Computed values

Task: estimate the HSE06 result for trisodium orthovanadate (Na₃VO₄) in I4̄2m, No. 121.
Answer: calculated least direct gap 5.22 eV

Task: estimate the HSE06 result for LiVF₆ in R3̄, No. 148.
Answer: calculated least direct gap 5.14 eV

Task: estimate the HSE06 result for sodium magnesium hydride (NaMgH₃) in R3̄c, No. 167.
Answer: calculated least direct gap 4.85 eV

Q: What does HSE06 give for Ba₂RhTaO₆ in P3̄m1, No. 164?
A: The calculated least direct gap is 4.16 eV.

Q: What does r2SCAN give for YCuOS in R3̄m, No. 166?
A: The calculated least direct gap is 2.12 eV.

Q: What does HSE06 give for neodymium magnesium titanate (Nd₂MgTiO₆) in P2₁/c, No. 14 (remark: 4f levels left out)?
A: The calculated least direct gap is 5.12 eV.

Q: What does HSE06+D3 give for Zn2P2SeS5 in P-1?
A: The calculated least direct gap is 3.33 eV, the density is 3.69 g/cm³ and the energy above competing phases is 3 meV/atom.

Task: estimate the HSE06 result for lithium metagallate (LiGaO₂) in Pmc2₁, No. 26.
Answer: calculated least direct gap 4.99 eV
In the lab, LiGaO2 (Pna21) shows a band gap of 5.6 eV (powder, optical band gap).

Q: What does r2SCAN give for Na₂ZnSi₂O₆ in Fdd2, No. 43?
A: The calculated least direct gap is 4.69 eV.

Q: What does HSE06 give for PbCdTeO₆ in P312, No. 149?
A: The calculated least direct gap is 2.59 eV.

Q: What does HSE06 give for NaBi₅Re₂O₁₆ in P1̄, No. 2?
A: The calculated least direct gap is 3.34 eV.

Task: estimate the r2SCAN+rVV10 result for GaAlPS in R3m, No. 160.
Answer: calculated least direct gap 1.80 eV

Task: estimate the HSE06 result for ScSbO₄ in I4₁md, No. 109.
Answer: calculated least direct gap 3.04 eV

Q: What does r2SCAN+rVV10 give for RaAgAs in P6₃/mmc, No. 194?
A: The calculated least direct gap is 0.08 eV.

Q: What does HSE06+D3 give for Nb₂(TeO₆)(SeO₃)₂ in P1̄, No. 2 (NM calculation)?
A: The calculated least direct gap is 4.33 eV and the density is 4.69 g/cm³.

Q: What does HSE06 give for rhombohedral germanium(II) telluride?
A: The calculated least direct gap is 1.09 eV.

Q: What does HSE06 give for PbLaCuS₃ in Pnma, No. 62?
A: The calculated least direct gap is 2.30 eV.

Task: estimate the r2SCAN result for KBaCa₂Sb₂F in Cmcm, No. 63.
Answer: calculated least direct gap 1.54 eV

Q: What does r2SCAN+D4 give for titanium(III) oxide chloride (TiOCl) in Pmmn, No. 59?
A: The calculated least direct gap is 0.34 eV.
Experiment gives it a band gap of 2.0 eV (orthorhombic FeOCl type, optical spectroscopy).

Task: estimate the HSE06+D3 result for CuAlSiSe₄ in I222, No. 23.
Answer: calculated least direct gap 2.12 eV, density 4.81 g/cm³ and energy above competing phases 115 meV/atom
In the lab, CuAlSiSe4 (tetragonal) shows a density of 4.23 g/cm³.

Task: estimate the HSE06 result for DyScS₃ in Pnma, No. 62 (remark: 4f levels left out).
Answer: calculated least direct gap 2.95 eV

Q: What does HSE06 give for Si₂(CN₂)N₂ in Aea2, No. 41?
A: The calculated least direct gap is 5.83 eV.

Q: What does HSE06 give for LiScO2 in I41/amd?
A: The calculated least direct gap is 5.74 eV.

Task: estimate the HSE06 result for barium diiodide (BaI₂) in Fm3̄m, No. 225.
Answer: calculated least direct gap 4.51 eV and calculated band gap with spin-orbit coupling 4.44 eV

Q: What does r2SCANh give for K2NiF4-type rubidium tetrafluorozincate?
A: The calculated least direct gap is 7.60 eV and the density is 4.47 g/cm³.

Q: What does HSE06 give for PdHf₂S₆ in P3̄m1, No. 164?
A: The calculated least direct gap is 1.66 eV.

Q: What does HSE06 give for α-lanthanum disulphide?
A: The calculated least direct gap is 1.84 eV.

Task: estimate the HSE06 result for TlSnF7 in P21.
Answer: calculated least direct gap 4.24 eV

Q: What does r2SCAN+rVV10 give for BaSi2O5 in Pmn21?
A: The calculated least direct gap is 5.63 eV.

Q: What does HSE06 give for ZrSn₂O₆ in Pbcn, No. 60?
A: The calculated least direct gap is 4.33 eV.

Q: What does HSE06 give for chalcopyrite BeSnAs2 in I-42d?
A: The calculated least direct gap is 1.51 eV.

Q: What does r2SCAN give for barium carbonate (BaCO₃) in R3m, No. 160?
A: The calculated least direct gap is 5.37 eV.